DFT results

We ran r2SCAN on Zr3Ga3Al2 (space group No. 47) and found that its volume is 18.1 Å³/atom.
We ran PET-OMat-S (machine-learned potential) on CaAg2Sn2 (space group No. 139) and found that its volume is 25.3 Å³/atom.
When C15 NbCr2 (at 4.5 GPa) is calculated with r2SCAN, the volume is 13.4 Å³/atom. In experiments on NbCr2 (Fd-3m) at ambient pressure, the volume is 14.13 Å³/atom (diffraction).
When HfNbIr6 (space group No. 225) is calculated with PBEsol, the volume is 14.8 Å³/atom.
When ZrMoSnSe6 (space group No. 156) is calculated with r2SCAN+rVV10, the volume is 24.1 Å³/atom.
When MnGeSb2O8 (space group No. 65) is calculated with r2SCAN (remark: not the ground state), the volume is 11.1 Å³/atom.
We ran HSE06+D3 on C8H4N2S2 (space group No. 14) (at 3 GPa) and found that its volume is 10.2 Å³/atom. Experimentally, C8H4N2S2 (P21/c) at ambient pressure has a volume of 11.69 Å³/atom (153 K, diffraction).
We ran LDA on PdAu6Sn (space group No. 139) and found that its volume is 17.0 Å³/atom.
When RbLi2BrCl2 (space group No. 71) (+0.8% uniaxial strain along [010]) is calculated with LDA, the volume is 22.4 Å³/atom.
We ran PBEsol on sanmartinite (ZnWO4) (at 20 GPa) and found that its volume is 9.9 Å³/atom. Experimentally, ZnWO4 (P2/c) at ambient pressure has a volume of 11.03 Å³/atom (diffraction).
We ran MACE-MPA-0 (machine-learned potential) on ScNi5 (space group P6/mmm) and found that its volume is 12.9 Å³/atom. Experimentally, it has a volume of 12.34 Å³/atom (diffraction).
When Mg2Ti4CN (space group No. 164) (-1% uniaxial strain along [0001]) is calculated with PBEsol, the volume is 14.7 Å³/atom.